Computed values

HSE06 run on Cu2ZnSiS4 (space group Pmn21), Fe substituting for Zn, 1 in 4 finished: unit-cell parameter a = 7.380 Å, lattice constant b = 6.468 Å, c = 6.152 Å, average distance from the dopant site to its 4 nearest neighbors = 2.374 Å, relative change in mean atomic volume = 0.169 %
PET-OMAD-S (machine-learned potential) run on C₃Hf₂Nb (space group I4/mmm) finished: bulk modulus B_0 = 247 GPa
r2SCAN+D3(BJ)-ATM+SOC run on Y2IrSi (space group Amm2), (010) surface, 4.1 Å film finished: vacuum work function = 2.98 eV
PET-MAD-S 1.6 (machine-learned potential) run on BeK₄P₂ (112̄0) surface (space group R3̄m), d_slab = 5.5 Å finished: E_surf = 0.28 J/m^2
HSE06 run on AuInMg₂ (space group P4/mmm), neutral vacant Mg site, 32-atom host supercell finished: DOS within ~0.4 eV of E_F = 0.299 states/eV per atom
HSE06 run on GaSi2GeC3N (space group Pm) finished: ρ = 4.746 g/cm^3, mean distance to the closest neighbouring atom = 1.874 Å, unit-cell parameter a = 5.124 Å, lattice constant b = 3.127 Å, c = 5.428 Å, angle between the a and c axes of the conventional cell = 90.27 degrees
DD-RSH-CAM run on GaIn₅P₅Sb (space group Pmm2), neutral vacant P site (site 4 of 5), 24-atom host supercell (remark: doubtful) finished: net spin magnetic moment per cell = 0.250 μ_B, largest atomic spin magnetic moment = 0.029 μ_B
PBEsol run on Al₃As₄In₅Sb₄ (space group R3m), neutral interstitial O, pure-element reservoirs, 48-atom supercell finished: formation energy E_f = -1.03 eV
PBEsol run on SSiY₂ (101) surface (space group I4₁/amd), d_slab = 10.1 Å finished: E_surf = 1.38 J/m^2
r2SCAN+SOC run on CuHfInPt (110) surface (space group F4̄3m), d_slab = 9.1 Å finished: E_surf = 1.56 J/m^2
TM run on chalcopyrite P₂SiZn, Pb at the Si position, 1/8 substitution (remark: doubtful: it includes the strain energy of another functional's geometry) finished: substitution energy E_sub = 1.87 eV
PBEsol run on AgIn₂Ni₂, (0001)-oriented film, roughly 10 angstroms thick, using the ordered phase's crystallographic axes, outermost indium atoms replaced by palladium finished: mean distance to the closest neighbouring atom = 2.489 Å, thickness d from the bottommost to the topmost atom = 8.440 Å, d_NN between a substituted site and the rest of the film = 2.411 Å
PBEsol run on Ta2W3Mo2 (space group C2/m), neutral Ta-on-W antisite (14-fold site), 28-atom cell, from the pure elements finished: formation energy E_f = -0.16 eV
r2SCAN run on Ba₃CrN₃ (space group P6₃/m) finished: unit-cell parameter a = 8.342 Å, c = 5.443 Å, ρ = 5.123 g/cm^3, mean distance to the closest neighbouring atom = 2.180 Å, separation of the closest pair of atoms = 1.711 Å [measured: a = 8.201, c = 5.497 Å (single crystal, single-crystal X-ray diffraction)]
r2SCAN+SOC run on C₅TaWZr₃ (space group R3m), vanadium at the Zr position (site 3 of 3), 1/12 substitution (remark: doubtful: it includes the strain energy of another functional's geometry) finished: substitution energy E_sub = 1.34 eV
r2SCAN run on CaO₅Sr₄ (110) surface (space group I4/m), d_slab = 16.9 Å finished: electron affinity (EA) = 0.81 eV